{"compound": "monoclinic NaNO", "space_group": "P2₁/c", "method": "r2SCAN+rVV10", "cell volume per atom [Å³/atom]": 11.3}
{"compound": "hexagonal Na₃HTe", "space_group": "P6₃/mmc", "method": "DFT-r2SCAN", "cell volume per atom [Å³/atom]": 21.2}
{"compound": "monoclinic Sc₂Te₃", "space_group": "P2/m", "method": "rev-vdW-DF2", "cell volume per atom [Å³/atom]": 29.3, "experiment": "Sc2Te3 (Fddd): volume 29.41 Å³/atom (298 K, diffraction)"}
{"compound": "trigonal V₂WO₆", "space_group": "P3̄1m", "method": "r2SCAN+U", "cell volume per atom [Å³/atom]": 10.3, "experiment": "V2WO6 (P42/mnm): volume 10.55 Å³/atom (diffraction)"}
{"compound": "Li3SnGe2", "space_group": "I41/a", "method": "rev-vdW-DF2", "cell volume per atom [Å³/atom]": 19.2}
{"compound": "orthorhombic Mo₂MnFeB₃", "space_group": "Cmcm", "method": "DFT-r2SCAN", "cell volume per atom [Å³/atom]": 10.0}
{"compound": "Co13Ga3", "space_group": "Amm2", "method": "DFT-r2SCAN", "cell volume per atom [Å³/atom]": 11.3}
{"compound": "tetragonal YCo₂Si₂", "space_group": "P4/nmm", "method": "DFT-r2SCAN", "cell volume per atom [Å³/atom]": 14.4}
{"compound": "orthorhombic ZnAlRhO₄", "space_group": "Imma", "method": "DFT-r2SCAN", "cell volume per atom [Å³/atom]": 10.2}
{"compound": "cubic K₂TaSbO₆", "space_group": "P23", "method": "DFT-r2SCAN", "cell volume per atom [Å³/atom]": 15.1}
{"compound": "monoclinic VO₂", "space_group": "P2₁/c", "method": "SCAN", "cell volume per atom [Å³/atom]": 10.9, "experiment": "volume 9.84 Å³/atom (diffraction)"}
{"compound": "hexagonal LiInP", "space_group": "P6₃/mmc", "method": "DFT-HSE06", "cell volume per atom [Å³/atom]": 20.8}
{"compound": "trigonal Sc₆Co₅Cu₃Sn₆", "space_group": "P3m1", "method": "DFT-r2SCAN", "cell volume per atom [Å³/atom]": 17.8}
{"compound": "cubic Sr(NO₃)₂", "space_group": "Pa3̄", "method": "DFT-HSE06", "cell volume per atom [Å³/atom]": 13.4, "experiment": "volume 13.29 Å³/atom (173 K, diffraction)"}
{"compound": "orthorhombic Ba₂HgTe₃", "space_group": "Pnma", "method": "DFT-r2SCAN", "cell volume per atom [Å³/atom]": 38.3}
{"compound": "monoclinic Hg₃V₂O₆", "space_group": "C2/m", "method": "DFT-r2SCAN", "cell volume per atom [Å³/atom]": 16.7}
{"compound": "rhombohedral Ba₂TiPoO₆", "space_group": "R3", "method": "DFT-HSE06", "cell volume per atom [Å³/atom]": 14.9}
{"compound": "cubic HfTi₃Ir₄SnSb₃", "space_group": "P4̄3m", "method": "DFT-r2SCAN", "cell volume per atom [Å³/atom]": 19.8}
{"compound": "hexagonal WCl₃", "space_group": "P6̄2m", "method": "HSE06+D3", "cell volume per atom [Å³/atom]": 23.7}
{"compound": "tetragonal Li₅Sc₄TaIr₄HgSn₅", "space_group": "I4̄", "method": "DFT-r2SCAN", "cell volume per atom [Å³/atom]": 17.0}
{"compound": "cubic Os₂TiAl", "space_group": "Fm3̄m", "method": "DFT-r2SCAN", "cell volume per atom [Å³/atom]": 14.1}
{"compound": "trigonal GaGeP", "space_group": "P3m1", "method": "DFT-r2SCAN", "cell volume per atom [Å³/atom]": 21.1}
{"compound": "cubic Hf₄N", "space_group": "Pm3̄m", "method": "DFT-r2SCAN", "cell volume per atom [Å³/atom]": 18.2}
{"compound": "MgHg2In6P5S4", "space_group": "I-4m2", "method": "r2SCAN+rVV10", "cell volume per atom [Å³/atom]": 25.6}
{"compound": "tetragonal ZrNb₂SbTe₆", "space_group": "I4/mmm", "method": "r2SCAN+rVV10", "cell volume per atom [Å³/atom]": 24.8}
{"compound": "cubic SrCd₃O₄", "space_group": "Pm3̄m", "method": "DFT-HSE06", "cell volume per atom [Å³/atom]": 14.0}
{"compound": "orthorhombic Bi₂SeS₂", "space_group": "Pnma", "method": "r2SCAN+rVV10", "cell volume per atom [Å³/atom]": 26.6}
{"compound": "monoclinic Ge₂Si₅As₅", "space_group": "P2/m", "method": "r2SCAN0", "cell volume per atom [Å³/atom]": 24.4}
{"compound": "orthorhombic LiNbN₂", "space_group": "Pnma", "method": "DFT-r2SCAN", "cell volume per atom [Å³/atom]": 11.8}
{"compound": "orthorhombic Na₂Si₂S₅", "space_group": "Cmcm", "method": "r2SCAN+rVV10", "cell volume per atom [Å³/atom]": 22.8, "experiment": "volume 23.18 Å³/atom (diffraction)"}
{"compound": "Cs2MnO3", "space_group": "Cmcm", "method": "r2SCAN+U", "cell volume per atom [Å³/atom]": 22.5}
{"compound": "trigonal Co₄Cr₂O₉", "space_group": "P3̄c1", "method": "DFT-r2SCAN", "cell volume per atom [Å³/atom]": 8.8}